First-principles data

Within PBEsol, monoclinic C5 Mo6 in C2/m is found to have a min. C–1NN distance of 1.997 Å and a longest C–X distance (X = first-shell neighbor) of 2.199 Å.

Na2ZnVO4 in P-6m2 was studied in SevenNet-l3i5 (machine-learned potential), where its volume equals 13.4 Å³/atom.

triclinic ordered HgS0.5Se0.25Te0.25 in P1 (Cm order with 46% unlike pairs) was studied in PBE, where its calculated energy band gap equals 0.00 eV.

Within PET-OMat-S (machine-learned potential), trigonal As2 Ga2 In1 Sb1 in P3m1 is found to have a bulk elastic modulus of 46 GPa.

Within r²SCAN, MoN in P63/mmc is found to have a density of 9.141 g/cc, a mean NN distance of 2.156 Å, an a of 2.846 Å, a lattice constant c of 11.39 Å and a shortest Mo–X distance (X any atom) of 2.137 Å. As measured, MoN (phase not stated) has a density of 9180 kg/m³.

Within optB88-vdW, tetragonal Ag1 La1 O6 V2 in P4/mmm (at 8 GPa) is found to have a density of states within about 0.2 eV of the Fermi energy of 0.338 states/eV per atom and a maximum spin magnetic moment on a single atom of 0.593 Bohr magnetons.

orthorhombic B1 P1 S4 in I222 (+3.6% biaxial strain in the (001) plane) was studied in r2SCAN+D3(BJ) (remark: doubtful), where its energy relative to the unstrained structure equals 14.92 meV/atom.

Within PBE, hexagonal Ca1 Cl1 F1 in P6_3/mmc (+1% biaxial strain in the (11-20) plane) (remark: without LO-TO splitting) is found to have a highest phonon wavenumber at q = 0 (without LO–TO splitting) of 321 cm⁻¹.

A freestanding sheet of Pt1 S1 Se1 (-2% biaxial strain in its plane) was studied in GFN1-xTB (tight binding), where its energy relative to the unstrained structure equals 6.932 meV/atom and its avg. in-plane σ_2D (tension > 0) equals -1.470 N/m.

Ba2SrHf3O9 in P4/mmm was studied in PBE, where its Θ_D (elastic) equals 474.8 K.

tetragonal ordered Sn0.1Si0.4Ge0.5 in I-4m2 (-1.2% biaxial strain in the (001) plane) was studied in PBEsol, where its energy relative to the unstrained structure equals 2.819 meV/atom and its avg. in-plane stress (+ = tension) equals -1.666 GPa.

Within B3LYP, B20 OsSi (-1% biaxial strain in the (111) plane) is found to have a calculated energy band gap of 1.49 eV. As measured, unstrained OsSi (P213) has a band gap of 0.34 eV (direct).

Within PBE, a freestanding sheet of ordered In0.5Ga0.5Se (+0.75% biaxial strain in its plane) is found to have an average electron effective mass of 0.16 mₑ.

orthorhombic ordered ZnSe0.2Te0.8 in Imm2 (+2.25% biaxial strain in the (001) plane) was studied in r²SCAN, where its a equals 4.360 Å, its b lattice parameter equals 21.80 Å, its lattice constant c equals 5.855 Å, its density equals 5.469 g/cc, its mean NN distance equals 2.588 Å and its min. Zn–1NN distance equals 2.483 Å.

A sheet of GeSb2Se4 (-2% biaxial strain in its plane) was studied in LDA, where its energy relative to the unstrained structure equals 6.345 meV/atom and its avg. in-plane σ_2D (tension > 0) equals -2.813 N/m.

tetragonal ordered Sr0.5Ca0.5RuO3 in I-42m (-1.5% uniaxial strain along [100]) was studied in PBE, where its density of states within about 0.2 eV of the Fermi energy equals 0.448 states/eV per atom, its spin polarization near E_F equals -45.62 %, its maximum spin magnetic moment on a single atom equals 1.334 Bohr magnetons, its energy relative to the unstrained structure equals 1.470 meV/atom and its uniaxial stress (tension positive) equals -2.481 GPa.

Pd5Al3 in Pbam (+3% biaxial strain in the (010) plane, other dimensions held) was studied in PBEsol, where its mean NN distance equals 2.573 Å, its min. Pd–1NN distance equals 2.508 Å and its longest Pd–X distance (X = first-shell neighbor) equals 3.009 Å.

orthorhombic Nb2 O5 in Cmcm was studied in PBE+D3(BJ), where its calculated energy band gap equals 2.71 eV. In experiments on Nb2 O5 (phase not stated), the band gap is 3.4 eV (approximate).

Within LDA, cubic Co2 Mo1 in Fd-3m (-0.75% uniaxial strain along [001]) is found to have a density of states within about 0.2 eV of the Fermi energy of 1.799 states/eV per atom and a maximum spin magnetic moment on a single atom of 0.000 Bohr magnetons.

tetragonal ordered Sc0.5Al0.5YN2 in P-42m was studied in PBE (remark: without LO-TO splitting), where its highest phonon wavenumber at q = 0 (without LO–TO splitting) equals 588 cm⁻¹.

Within r²SCAN, monoclinic ordered W0.8Mo0.2C in Cm (at 10 GPa) is found to have an a of 7.539 Å, a b lattice parameter of 2.891 Å, a lattice constant c of 9.824 Å, a density of 14.52 g/cc, a mean NN distance of 2.181 Å and a min. C–1NN distance of 2.177 Å.

Within SevenNet-l3i5+D3(BJ) (machine-learned potential), trigonal O2 Sn1 in P-3m1 is found to have a volume of 13.3 Å³/atom. Measurements on O2 Sn1 (P42/mnm) find a volume of 11.91 Å³/atom (diffraction).

Within HSE06, tetragonal ordered PbZr0.5Hf0.5O3 in P4mm is found to have a calculated energy band gap of 3.27 eV.

Ag2CoSn in Pm (spins ferromagnetic) was studied in r2SCAN+rVV10 (remark: doubtful: it includes the strain energy of another functional's geometry), where its heat of formation equals 0.21 eV per atom.